DFT results

When YAl3O6 (R3) is calculated with HSE06@PBE, the theoretical E_gap is 6.90 eV.
We ran PBE0 on Sc2TaNbO8 (I-4) and found that its theoretical E_gap is 5.76 eV.
We ran PBE0@PBE on ordered InSe0.75S0.25 (P3m1) and found that its theoretical E_gap is 1.70 eV.
When Mg2ZnO3 (P-3m1) is calculated with BLYP, the theoretical E_gap is 2.26 eV.
When α-PbO2-type SnO2 (Pbcn) is calculated with r2SCAN+rVV10, the theoretical E_gap is 2.09 eV. As measured, SnO2 (Pbcn) has a band gap of 3.74 eV (film, optical transmission).
We ran PBE+D3(BJ) on 2H-tungsten diselenide ((0001)-plane biaxial strain: +0.5%) and found that its theoretical E_gap is 0.86 eV. In the lab, unstrained WSe2 (P63/mmc) shows a band gap of 1.2 eV (indirect).
When In4N3Cl3 (Cm) is calculated with HSE06@PBE (remark: doubtful: the step to a band edge, which was taken from another method's bands, may not hold here), the theoretical E_gap is 0.41 eV.
We ran PBE on ordered Hf0.6Zr0.4O2 (R-3m) (under 4 GPa) and found that its theoretical E_gap is 3.52 eV.
We ran HSE06@PBE on pyrochlore cadmium pyrotantalate ((001)-plane biaxial strain: +1.5%) and found that its theoretical E_gap is 3.53 eV. In the lab, unstrained Cd2Ta2O7 (Fd-3m) shows a band gap of 3.35 eV.
We ran HSE06@PBE on In2AlAs3 (Pm) and found that its theoretical E_gap is 0.97 eV.
When Ge2Si (Cmcm) is calculated with GFN1-xTB (tight binding), the theoretical E_gap is 0.16 eV.
When ordered Zn0.8Hg0.2S (I-4m2) is calculated with PBE0, the theoretical E_gap is 2.92 eV.
When Hf5C2N3 (C2/m) is calculated with PBE, the theoretical E_gap is 0.00 eV.
We ran r2SCAN+D3(BJ) on ordered GaSe0.25S0.75 (P3m1) ((0001)-plane biaxial strain: -1.6%) and found that its theoretical E_gap is 1.93 eV.
When WMo3S4Se4 (P3m1) is calculated with HSE06@PBE, the theoretical E_gap is 0.89 eV.
We ran PBEsol on γ-Zn3P2O8 (+1.5% shear deformation between [001] and [010]) and found that its theoretical E_gap is 3.57 eV.
We ran SCAN on CsKNiF6 (F-43m) and found that its theoretical E_gap is 2.62 eV.
We ran PBEsol on WZ aluminum arsenide (with the lattice vectors of GaAs) and found that its theoretical E_gap is 1.65 eV. When unstrained AlAs (F-43m) is measured, the band gap is 2.16 eV.
We ran GW (G0W0@PBEsol) on Y2GaAlO6 (P-6m2) and found that its theoretical E_gap is 4.88 eV.
We ran GW (G0W0@PBE) on vacancy-ordered double perovskite cesium tellurium chloride (Fm-3m) (under 1 GPa) and found that its theoretical E_gap is 3.97 eV. Experiment gives Cs2TeCl6 (Fm-3m) at ambient pressure an optical gap of 3.15 eV (powder, 300 K, UV-vis absorption).
We ran PBEsol on stishovite (silica) (P42/mnm) and found that its theoretical E_gap is 5.32 eV. In experiments on SiO2 (P42/mnm), the optical gap is 8.75 eV (single crystal, 290 K, optical absorption threshold).
When Sr3AsBi (Pm-3m) (under 3 GPa) is calculated with PBE, the theoretical E_gap is 0.00 eV.
When LaIrIn5 (P4/mmm) ((001)-plane biaxial strain: -0.8%) is calculated with LDA (VWN)+SOC, the theoretical E_gap is 0.00 eV.
When HfZrGe2O8 (C222) is calculated with PBEsol, the theoretical E_gap is 3.03 eV.
When ZrSi4C5 (R3m) is calculated with HSE06, the theoretical E_gap is 1.30 eV.
We ran r2SCAN on MgPbF6 (P4/mmm) (at 3 GPa) and found that its theoretical E_gap is 0.00 eV.
When MoSnSe4 (P-6m2) is calculated with PBE+D3(BJ), the theoretical E_gap is 0.00 eV.
When hexagonal close-packed niobium is calculated with MS2, the theoretical E_gap is 0.00 eV. As measured, Nb (Im-3m) has a band gap of 0 eV (a metal, no gap).
We ran HSE06 on Pb4Sn2P2O13 (Imm2) (on the lattice of Pb4Sn2Sb2O13) and found that its theoretical E_gap is 1.65 eV.
When alpha-Ga2O3 (R-3c) (at 15 GPa) is calculated with HSE06@PBE, the theoretical E_gap is 5.13 eV. As measured, Ga2O3 (α, corundum, R-3c) at ambient pressure has a band gap of 5.1 eV.
When WSeTe (R3m) is calculated with PBE0@PBE, the theoretical E_gap is 1.76 eV.
We ran r2SCAN+D3(BJ) on As (arsenic) (P4/mmm) and found that its theoretical E_gap is 0.00 eV. In the lab, As (amorphous) shows a band gap of 1.18 eV (300 K).